rhombohedral Ga₅N₂As₃ (No. 160) by hybrid DFT (HSE06) => D(E) averaged from about 0.2 eV below to about 0.2 eV above EF 0.068 states/eV per atom
tetragonal Zr₃NbPd₂ (No. 123) by MACE-MPA-0 (machine-learned potential) => single-crystal elastic constant C44 31.74 GPa, Voigt-Reuss-Hill Poisson ratio ν_VRH 0.405, isotropic aggregate VP 4.323 km s⁻¹, polycrystalline shear wave velocity 1.728 km s⁻¹, elastic-constant Debye temperature TD 216.5 K
rock-salt ZrN, sheared by +2.25% between the [001] and [110] axes by AM05 (remark: without LO-TO splitting) => maximum zone-center phonon frequency (no LO-TO splitting) 496 cm⁻¹
trigonal EuMn₂As₂ (No. 164) by DFT (PBEsol) (remark: not the ground state) => a-axis lattice constant 3.902 angstrom, cell parameter along the c axis 6.966 angstrom, ρ_calc 7.442 g/cm^3, mean NN distance 2.481 angstrom
cubic LiZrRuSb (No. 216) by PBEsol+DMFT => maximum PM-phase persistent d-shell moment 0.000 μ_B, largest instantaneous d-shell magnetic moment 1.438 μ_B
HfIr3 (Pm-3m) by DFT (r2SCAN) => a-axis lattice constant 3.942 angstrom, ρ_calc 20.47 g/cm^3, mean NN distance 2.787 angstrom [experiment: a = 3.926 Å (diffraction)]
hexagonal Fe₃Ni₃Sb₂As (No. 174) by DFT (PBEsol) (remark: not the ground state) => magnetic moment 0.74 μB per atom
tetragonal AuPd₃ (No. 139) by hybrid DFT (HSE06) => D(E) averaged from about 0.2 eV below to about 0.2 eV above EF 0.954 states/eV per atom, average Fermi velocity 3.655 10⁵ m/s
TlSbTeO6 (P312), +2% biaxial strain in the (0001) plane by MACE-MPA-0 (machine-learned potential) => elastic strain energy 9.318 meV atom⁻¹, ⟨σ∥⟩ (tension positive) 4.220 GPa
rhombohedral In₃AlSe₆ (No. 146), +1.5% equibiaxial strain in (0001), other strain components zero by SevenNet-0 (machine-learned potential) (remark: without LO-TO splitting) => maximum zone-center phonon frequency (no LO-TO splitting) 222 cm⁻¹
monoclinic Ge₂BiSbSe₅ (No. 8), uniaxial strain ∥ [100]: +0.5% by SevenNet-0 (machine-learned potential) (remark: without LO-TO splitting) => maximum zone-center phonon frequency (no LO-TO splitting) 176 cm⁻¹
trigonal InGa₃P₂As₂ (No. 156) by DFT (PBEsol) => calculated band gap 0.52 eV